Calculations on Ga6 Nb1 Ta1 [P4/mmm, tetragonal] with DFT-PBEsol (remark: without LO-TO splitting) yield a top zone-centre optical mode of 248 cm^-1.
With AM05, we obtain for Ca1 Li2 [I4/mmm, tetragonal] (remark: without LO-TO splitting) a top zone-centre optical mode of 307 cm^-1.
Calculations on O2 Ru1 [P42/mnm, tetragonal] (+1% axial strain along [001] at fixed cross-section) with optB88-vdW (remark: without LO-TO splitting) yield a top zone-centre optical mode of 688 cm^-1. Experiment gives unstrained O2 Ru1 (rutile, P42/mnm) a highest zone-centre phonon of 715 cm⁻¹ (B2g, highest of Raman-active modes only, Raman scattering).
With DFT-PBEsol, we obtain for a sheet of GeSSe (remark: without LO-TO splitting) a top zone-centre optical mode of 371 cm^-1.
Calculations on CdSn2ZnO4 [P4mm] with SevenNet-0+D3(BJ) (machine-learned potential) (remark: without LO-TO splitting) yield a top zone-centre optical mode of 467 cm^-1.
Calculations on W3MoO12 [P4] with MACE-MPA-0 (machine-learned potential) (remark: without LO-TO splitting) yield a top zone-centre optical mode of 1022 cm^-1.
With MACE-MPA-0 (machine-learned potential), we obtain for C2 Si1 Ta1 [P63mc, hexagonal] (remark: without LO-TO splitting) a top zone-centre optical mode of 621 cm^-1.
Calculations on Ni2 P2 Y1 [I4/mmm, tetragonal] with PET-MAD-S 1.6 (machine-learned potential) (remark: without LO-TO splitting) yield a top zone-centre optical mode of 384 cm^-1.
Calculations on Ga1 Hg1 Se2 [I-42m, tetragonal] with MACE-MPA-0 (machine-learned potential) (remark: without LO-TO splitting) yield a top zone-centre optical mode of 210 cm^-1.
Calculations on a nanosheet of As1 Ge1 Se1 (ε_biax = +3% in plane) with DFT-r2SCAN (remark: without LO-TO splitting) yield a top zone-centre optical mode of 316 cm^-1.
Calculations on Hg3 Mg2 S4 Se1 [R3m, rhombohedral] with SevenNet-0 (machine-learned potential) (remark: without LO-TO splitting) yield a top zone-centre optical mode of 317 cm^-1.
With DFT-r2SCAN, we obtain for Al1 In1 P1 Sb1 [Pmm2, orthorhombic] (at the lattice parameters of InGaPSb) (remark: without LO-TO splitting) a top zone-centre optical mode of 366 cm^-1.
Calculations on Pt3PdGe2Si2 [Pm] with PET-MAD-S 1.6 (machine-learned potential) (remark: without LO-TO splitting) yield a top zone-centre optical mode of 355 cm^-1.
With PET-MAD-S 1.6 (machine-learned potential), we obtain for Pb5 S1 Te4 [I4/mmm, tetragonal] (remark: without LO-TO splitting) a top zone-centre optical mode of 178 cm^-1.
With GFN1-xTB (tight binding), we obtain for a nanosheet of S2 Zr1 (ε_biax = +1.5% in plane) (remark: without LO-TO splitting) a top zone-centre optical mode of 337 cm^-1.
Calculations on Al1 Cu1 Ru1 [F-43m, cubic] (under biaxial strain of +1.5% in the (111) plane) with DFT-PBE (remark: without LO-TO splitting) yield a top zone-centre optical mode of 273 cm^-1.
With DFT-r2SCAN, we obtain for antiperovskite Na3OCl (remark: without LO-TO splitting) a top zone-centre optical mode of 421 cm^-1.
Calculations on CdZnO2 [R3m] (+3% biaxial strain in the (10-10) plane) with PET-MAD-S 1.6 (machine-learned potential) (remark: without LO-TO splitting) yield a top zone-centre optical mode of 533 cm^-1.
With PBE+D3(BJ), we obtain for Pt1 S2 [P63mc, hexagonal] (remark: without LO-TO splitting) a top zone-centre optical mode of 338 cm^-1. As measured, Pt1 S2 (P-3m1) has a highest zone-centre phonon of 343 cm⁻¹ (film, Raman).
Calculations on Ge1 Si1 [R-3m, rhombohedral] (under biaxial strain of +3% in the (10-10) plane) with GFN1-xTB (tight binding) (remark: without LO-TO splitting) yield a top zone-centre optical mode of 413 cm^-1. Measurements on Si0.5Ge0.5 (diamond-type random alloy, Fd-3m) find a highest zone-centre phonon of 490 cm⁻¹ (film, 300 K, Raman scattering).
With SevenNet-l3i5 (machine-learned potential), we obtain for Na1 O4 Zn1 [P2/m, monoclinic] (remark: without LO-TO splitting) a top zone-centre optical mode of 1030 cm^-1.
Calculations on F1 N1 Nb1 [Cmmm, orthorhombic] with MACE-MPA-0 (machine-learned potential) (remark: without LO-TO splitting) yield a top zone-centre optical mode of 631 cm^-1.
With DFT-PBEsol, we obtain for ScN [Fm-3m] (remark: without LO-TO splitting) a top zone-centre optical mode of 305 cm^-1. When ScN (Fm-3m) is measured, the highest zone-centre phonon is 340.7 cm⁻¹ (film, spectroscopic ellipsometry).
Calculations on Ga4PN3 [P-43m] (at 15 GPa) with DFT-PBE (remark: without LO-TO splitting) yield a top zone-centre optical mode of 605 cm^-1.
Calculations on W2MoSi6 [C222] (+0.8% biaxial strain in the (100) plane) with MACE-MPA-0 (machine-learned potential) (remark: without LO-TO splitting) yield a top zone-centre optical mode of 414 cm^-1.
Calculations on Al2PAs [P3m1] (+1% biaxial strain in the (0001) plane) with GFN1-xTB (tight binding) (remark: without LO-TO splitting) yield a top zone-centre optical mode of 384 cm^-1.
Calculations on 2H-CuGaO2 [P63/mmc, hexagonal] (under biaxial strain of -0.5% in the (0001) plane) with WC (remark: without LO-TO splitting) yield a top zone-centre optical mode of 757 cm^-1. In experiments on unstrained CuGaO2 (rhombohedral delafossite, R-3m), the highest zone-centre phonon is 729 cm⁻¹ (Raman spectroscopy).
Calculations on a nanosheet of Bi1 Ge1 Sc1 Te4 with DFT-PBEsol (remark: without LO-TO splitting) yield a top zone-centre optical mode of 232 cm^-1.
With PET-OMat-S (machine-learned potential), we obtain for C1 Hf3 N3 Zr1 [R3m, rhombohedral] (remark: without LO-TO splitting) a top zone-centre optical mode of 594 cm^-1.
Calculations on chalcopyrite MgSiN2 [I-42d, tetragonal] with DFT-PBE (remark: without LO-TO splitting) yield a top zone-centre optical mode of 850 cm^-1. When MgSiN2 (wurtzite-derived orthorhombic, Pna21) is measured, the highest zone-centre phonon is 1026 cm⁻¹ (powder, Raman).
With DFT-PBEsol, we obtain for zinc-blende HgSe [F-43m] (+1.5% biaxial strain in the (001) plane, other dimensions held) (remark: without LO-TO splitting) a top zone-centre optical mode of 117 cm^-1. In experiments on unstrained HgSe (F-43m), the highest zone-centre phonon is 133 cm⁻¹ (90 K, Raman scattering).
With PBE+D3(BJ), we obtain for In3GaSe3S [P3m1] (+1.2% biaxial strain in the (0001) plane) (remark: without LO-TO splitting) a top zone-centre optical mode of 267 cm^-1.